- LaCd4 in I4/mmm, +5.4% shear strain between [100] and [001]: r2SCAN mean distance to the nearest neighbour 2.915 Å, shortest distance from Cd to its first shell of neighbours 2.737 Å, longest distance from Cd to its first shell of neighbours 3.292 Å
- MnRhGe in P-62m, -2% uniaxial strain along [1-100]: SevenNet-l3i5 (machine-learned potential) energy relative to the unstrained cell 2.106 meV/atom, uniaxial stress, positive in tension -2.228 GPa
- C6Nb5Ta in P-6, +1% (0001) biaxial strain: SevenNet-0 (machine-learned potential) energy relative to the unstrained cell 2.911 meV/atom, mean in-plane stress, positive in tension 3.752 GPa
- Ga2NP in P-4m2: r2SCANh calculated band gap 0.36 eV
- β-Fe2O5P: PBEsol volume 11.1 Å³ per atom [experiment: volume = 11.13 Å³/atom (17 K, diffraction)]
- Ir2NbO8Rh in Imm2: LDA energy of formation -1.74 eV per atom
- AlFe2Mo in Fm-3m: PBEsol elastic constant C12 223.9 GPa, elastic constant C44 122.5 GPa, largest spin moment on one atom 0.448 μB, Poisson's ratio (Hill average) 0.366, longitudinal speed of sound in a polycrystal 6.506 km/s, transverse speed of sound in a polycrystal 2.988 km/s
- AlGaIn2O6 in P-6m2, uniaxial strain ∥ [0001]: +0.8%: SevenNet-l3i5 (machine-learned potential) volume 11.7 Å³ per atom
- SnMgO2 in P4mm, at 3 GPa: PBE+D3(BJ) mean electron mass 0.45 electron masses
- AlAs7In6 in Cm: HSE03 calculated band gap 0.52 eV
- AlGa2In3N6 in P3m1: PBEsol volume 13.2 Å³ per atom
- W4Se5Te3 in Pm: r2SCAN+D3(BJ)-ATM (remark: doubtful) mean electron mass 0.54 electron masses
- thiospinel Cr4CuFeS8: r2SCAN (remark: doubtful: the gap is so narrow that the bands may be crossed or inverted) calculated band gap 0.10 eV
- AgBrClNa in R3m, +2% (0001) biaxial strain: MACE-MPA-0 (machine-learned potential) lowest optical phonon at the zone centre (negative if imaginary) 38.76 cm⁻¹
- CaFe2O4 in Cmcm, -1% uniaxial strain along [001]: rigid-ion Morse (force field) energy relative to the unstrained cell 0.794 meV/atom, uniaxial stress, positive in tension -2.481 GPa
- 1T-SnSe2 in P-3m1: HSEsol calculated smallest direct gap 1.438 eV [experiment: smallest direct gap = 1.62 eV (optical measurement)]
- CdO6Sn5 in Pmm2, +0.5% (001) biaxial strain: LDA calculated band gap 0.00 eV
- In4SbAs2P in P-42m: LDA calculated band gap 0.00 eV
- AgO4I in I-42m, -1% biaxial strain in the (001) plane: PBE+D3(BJ) lattice constant a 5.157 Å, lattice constant c 7.206 Å, density 5.177 g/cm³, mean distance to the nearest neighbour 1.907 Å, shortest distance from I to its first shell of neighbours 1.808 Å, longest distance from I to its first shell of neighbours 1.808 Å [experiment: unstrained AgO4I (I41/a): density = 5.57 g/cm³]
- CuPt-ordered AlAs2Ga in R3m: PBEsol energy of formation -0.37 eV per atom
- MnSe in Pmc21, uniaxial strain ∥ [100]: -1%: LDA largest spin moment on one atom 3.728 μB, energy relative to the unstrained cell 0.287 meV/atom, uniaxial stress, positive in tension -0.396 GPa
- As3Ba5H in P63/mcm: HSE06@PBE calculated smallest direct gap 1.131 eV
- Li2NbO6Ta in R-3, +0.8% (0001) biaxial strain: PBEsol lattice constant a 5.203 Å, lattice constant c 13.64 Å, density 5.976 g/cm³, mean distance to the nearest neighbour 1.988 Å, shortest distance from Li to its first shell of neighbours 2.008 Å, longest distance from Li to its first shell of neighbours 2.008 Å
- Lu2O2S in P-3m1: PBE (remark: doubtful) mean electron mass 0.45 electron masses
- InP, -1% (001) biaxial strain: GFN1-xTB (tight binding) volume 26.5 Å³ per atom [experiment: unstrained InP (F-43m): volume = 25.03 Å³/atom (diffraction)]
- MnMoP3Ta in R3: SevenNet-0 (machine-learned potential) shear modulus (Hill average) 54.86 GPa, Young's modulus (Hill average) 147.9 GPa, elastic constant C11 181.3 GPa, elastic constant C12 117.0 GPa, elastic constant C13 155.2 GPa, elastic constant C33 358.6 GPa
- Mg3O4Zn in Cmmm: HSE06 calculated smallest direct gap 5.011 eV
- GeS4Sc2, freestanding sheet: r2SCAN (remark: doubtful) electron affinity 5.94 eV
- NTi in P-6m2: PBEsol density 5.376 g/cm³, mean distance to the nearest neighbour 2.130 Å, lattice constant a 2.872 Å, lattice constant c 2.675 Å, shortest distance from Ti to another atom 2.130 Å [experiment: NTi (face-centred cubic, Fm-3m): density = 5.43 g/cm³]
- Ag2Ni3Sn2 in C2/m, -3.6% (001) biaxial strain: MACE-MPA-0 (machine-learned potential) energy relative to the unstrained cell 9.284 meV/atom, mean in-plane stress, positive in tension -2.097 GPa
- Pb3S2Se in Immm, uniaxial strain ∥ [100]: +0.75%: optB88-vdW (remark: without LO-TO splitting) top optical phonon 191 cm⁻¹
- ZrNF in F-43m, +1% uniaxial strain along [001]: PBE mean electronic relative permittivity 6.755